With HSE06, we obtain for cubic Mo6AgNi [Pm-3] a longitudinal wave velocity of the polycrystalline aggregate of 6.007 km s⁻¹, a speed of sound (shear waves, polycrystal) of 2.979 km s⁻¹ and a Debye temperature derived from elastic moduli of 404.6 K. Experiment gives SnS (orthorhombic layered, Pnma) at ambient pressure a band gap of 1.15 eV (80 K, optical absorption). Calculations on SnS [Cmc21] (at 4 GPa) with LDA (VWN) yield a theoretical Eg of 0.3 eV. Calculations on TiOsIrAl [F-43m] with PET-OMAD-S+D3(BJ) (machine-learned potential) yield a compression modulus of 252 GPa. Calculations on trigonal Rb3BrI2 [P-3m1] (in the K3BrI2 lattice) with HSE06 yield a theoretical direct band gap of 5.054 eV. With HSE03, we obtain for 2H-VSe2 a net magnetic moment μ of 0.3 Bohr magnetons per atom. Calculations on orthorhombic Mg3V2O8 [Cmce] (-1% biaxial strain parallel to (001)) with PBEsol yield a lowest zone-centre optic mode frequency (negative when imaginary) of 135.3 cm⁻¹, an average electronic part of the relative permittivity of 3.816 and a long-wavelength refractive index n∞ averaged over polarisation directions of 1.953. Calculations on cubic Nb6IrSn [Pm-3] with optB88-vdW yield a DOS within ~0.2 eV of EF of 1.190 states/eV per atom. With r²SCAN, we obtain for triclinic Li2CdSiSeS2Te [P1] an electron band mass of 0.24 mₑ.